{"compound": "ordered Rb0.5Na0.5ZnSb", "space_group": "P-3m1", "method": "PBEsol+D3", "remark": "doubtful: it relaxed to a cell whose proportions differ from the given one's by over 8%", "atomic volume [Å3/atom]": 26.9}
{"compound": "B3 MgSe", "method": "PET-OMat-S (machine-learned potential)", "atomic volume [Å3/atom]": 27.0}
{"compound": "AgGaCl3Br", "space_group": "P1", "system": "uniaxial strain ε = +1% along [100]", "method": "HISS", "atomic volume [Å3/atom]": 33.3}
{"compound": "Ag2ScSn", "space_group": "P4/mmm", "method": "SOGGA", "atomic volume [Å3/atom]": 19.0}
{"compound": "Sc2RuAl", "space_group": "Fm-3m", "method": "PET-OMAD-S (machine-learned potential)", "atomic volume [Å3/atom]": 17.2}
{"compound": "W3SSe5", "space_group": "P3m1", "method": "rVV10", "atomic volume [Å3/atom]": 20.9}
{"compound": "Ti2Sn", "space_group": "P63/mmc", "system": "+1.5% biaxial strain in the (0001) plane", "method": "HSE06", "atomic volume [Å3/atom]": 18.4, "experiment": "unstrained Ti2Sn (P63/mmc): volume = 17.81 Å³/atom (diffraction)"}
{"compound": "La3Y2LuSb3As3", "space_group": "Cm", "method": "PBEsol", "atomic volume [Å3/atom]": 28.2}
{"compound": "SrSnS3", "space_group": "Pnma", "method": "vdW-DF2", "atomic volume [Å3/atom]": 26.3}
{"compound": "ZrSn3O8", "space_group": "Pmmm", "method": "PET-OMAD-S (machine-learned potential)", "atomic volume [Å3/atom]": 12.3}
{"compound": "TiGaO3", "space_group": "R-3", "method": "r2SCAN", "atomic volume [Å3/atom]": 10.1}
{"compound": "Cd2Mg3ZnTe6", "space_group": "P1", "method": "r2SCAN", "atomic volume [Å3/atom]": 33.3}